La₂TaAsO₈ (Cm, #8), under biaxial strain of -3% in the (001) plane
functional: DFT-r2SCAN
theoretical bandgap energy: 3.1 eV

ordered CsSnCl₁.₅Br₁.₅ (P4̄m2, #115), +3.6% uniaxial strain parallel to [100]
functional: HSE06@PBE
theoretical bandgap energy: 1.4 eV
observed: unstrained CsSnCl1.5Br1.5 (alloy, Pm-3m): band gap = 2.26 eV (diffuse reflectance)

TiTaWMo (Cmm2, #35), +1.6% equibiaxial strain in (010), other strain components zero
functional: DFT (LDA)
theoretical bandgap energy: 0.0 eV

Ba2Sr2Sn3Si5 (Cm), -2% biaxial strain in the (001) plane
functional: DFT-PBE
theoretical bandgap energy: 0.0 eV

wurtzite AlSb (P63mc), -1.2% biaxial strain in the (0001) plane
functional: HSE06@PBE
theoretical bandgap energy: 1.6 eV
observed: unstrained AlSb (phase not stated): band gap = 1.6 eV (indirect, approximate absorption edge, optical absorption)

cubic BaZrO3 (Pm-3m), -1.6% uniaxial strain along [110]
functional: DFT-PBE
theoretical bandgap energy: 3.1 eV
observed: unstrained BaZrO3 (cubic perovskite, Pm-3m): band gap = 5.3 eV

NiAs-type NiTe, -3% uniaxial strain parallel to [0001]
functional: DFT-PBEsol
theoretical bandgap energy: 0.0 eV

CuPt-ordered InGaSb2 (R3m), +2.4% biaxial strain in the (0001) plane, other dimensions held
functional: WC
theoretical bandgap energy: 0.0 eV
observed: unstrained Ga0.5In0.5Sb (alloy, F-43m): band gap = 0.43 eV

GaAlO₃ (R3c, #161)
functional: GW (G0W0 from PBEsol)
theoretical bandgap energy: 6.5 eV
observed: GaAlO3 (alloy, R-3c): band gap = 6.45 eV (film, XPS energy-loss onset)

ordered Mg₀.₅Zn₀.₅S₀.₅Se₀.₅ (P3m1, #156)
functional: HSE06@PBE
theoretical bandgap energy: 2.9 eV

Na₂SrGeS₄ (I4̄2m, #121), -1.5% uniaxial strain parallel to [001]
functional: DFT-r2SCAN
theoretical bandgap energy: 3.0 eV
observed: unstrained Na2SrGeS4 (R3c): band gap = 3.8 eV (powder, optical absorption edge)

NbTi3Si4 (Pmmm), -1.5% biaxial strain in the (100) plane
functional: DFT (LDA)
theoretical bandgap energy: 0.0 eV

AgInCuSn (Pmn2₁, #31), [100]–[010] shear strain: +3.6%
functional: WC
theoretical bandgap energy: 0.0 eV

In₂AlSb₃ (P3m1, #156)
functional: DFT-HSE06
theoretical bandgap energy: 0.8 eV

Ti3S4Se2, sheet
functional: DFT-PBEsol
theoretical bandgap energy: 0.0 eV

Rb₂Au₂Hf₂PN₃ (Fmm2, #42)
functional: DFT-HSE06
theoretical bandgap energy: 1.2 eV